DFT results

formula, symmetry, theory, result, experiment
anti-NiAs-type CrH, -, PBE+D3, spin magnetic moment μ_S on the chromium atom 0.00 μB, -
orthorhombic Rb2CuVS4, #70, AM05, lattice parameter a 5.378 Å; cell parameter along the b axis 13.533 Å; c-axis lattice parameter 23.808 Å, "a = 5.448, b = 13.31, c = 23.431 Å (X-ray diffraction, on the paper's own axes)"